{"formula": "fluorite-type Al2Cu", "sg": "Fm-3m", "case": "Zn substituting for Cu, 1 in 8", "xc": "DFT (PBEsol)", "substitution energy [eV]": 0.66}
{"formula": "InSbSeTe2", "sg": "Cm, No. 8", "case": "neutral Sb vacancy (VSb) (site 1 of 2), 30-atom cell, μi = μi(pure element)", "xc": "PBE+D3(BJ)", "defect formation energy [eV]": 1.99}
{"formula": "RbAu3O2", "sg": "P-3m1, No. 164", "case": "neutral Rb vacancy (VRb), 36-atom cell, μi = μi(pure element)", "xc": "DFT (PBE)", "defect formation energy [eV]": 2.86}
{"formula": "(110) full-Heusler Co2ZrGa surface", "sg": "Fm-3m, No. 225", "case": "4.2 Å thick layer", "xc": "DFT (r2SCAN)", "density of states within about 0.2 eV of the Fermi level [states/eV per atom]": 0.680, "spin polarisation near the Fermi level [%]": -42.73, "largest spin moment on one atom [μB]": 0.837}
{"formula": "(110) SrCaPBr surface", "sg": "P4/mmm, No. 123", "case": "9.2 Å thick layer", "xc": "hybrid DFT (HSE06)", "ionization potential [eV]": 3.68}
{"formula": "(110) body-centered cubic Nb surface", "case": "13.8 Å thick layer", "xc": "DFT-LDA", "work function [eV]": 4.77, "lab value": "work function 4.33 eV ((110) face, photoelectric)"}
{"formula": "ε-FeSi", "sg": "P213", "case": "(001) surface, 6.6 Å film", "xc": "optB86b-vdW", "remark": "doubtful", "work function [eV]": 4.79}
{"formula": "Ga2AlP3", "sg": "I-4m2", "xc": "AM05", "volume [Å³ per atom]": 20.6}
{"formula": "GaBP2", "sg": "P3m1, No. 156", "case": "Ga-site Ge (GeGa), 1 in every 9 substituted", "xc": "DFT (PBEsol)", "computed widest gap near the Fermi level [eV]": 0.244, "computed gap between filled and empty levels [eV]": 0.000}
{"formula": "(311) Sr surface", "sg": "Im-3m, No. 229", "case": "9.4 Å thick layer", "xc": "DFT (PBEsol)", "density of states within about 0.2 eV of the Fermi level [states/eV per atom]": 1.480}
{"formula": "Ti2CN", "sg": "P4/mmm", "case": "neutral Ti vacancy (next to 4 C and 2 N), 32-atom cell", "xc": "DFT (PBEsol)", "mean outward shift of the defect site's first shell of neighbours [Å]": 0.049, "largest shift of a host atom [Å]": 0.073}
{"formula": "(100) NiAgIn4 surface", "sg": "I422, No. 97", "case": "6.8 Å thick layer", "xc": "DFT (PBEsol)", "remark": "doubtful: it includes the strain energy of another functional's geometry", "surface energy [J/m²]": 0.69}
{"formula": "CsNa2BO3", "sg": "Pmmn", "xc": "MACE-MPA-0 (machine-learned potential)", "energy of formation [eV per atom]": -2.06}
{"formula": "(11-20) delta-WN surface", "case": "4.3 Å thick layer", "xc": "DFT (PBE)", "remark": "doubtful: it includes the strain energy of another functional's geometry", "surface energy [J/m²]": 1.90}
{"formula": "ZrSi2", "sg": "C2/c, No. 15", "case": "Zr-site Nb (NbZr), 1 in every 10 substituted", "xc": "DFT (PBEsol)", "density of states within about 0.4 eV of the Fermi level [states/eV per atom]": 0.288}
{"formula": "fluorite CaF2", "case": "neutral Ca vacancy (VCa), supercell size: 24 atoms", "xc": "DFT (PBEsol)", "computed widest gap near the Fermi level [eV]": 7.409, "computed gap between filled and empty levels [eV]": 0.000, "lab value": "undoped CaF2 (Fm-3m): band gap 12.0 eV"}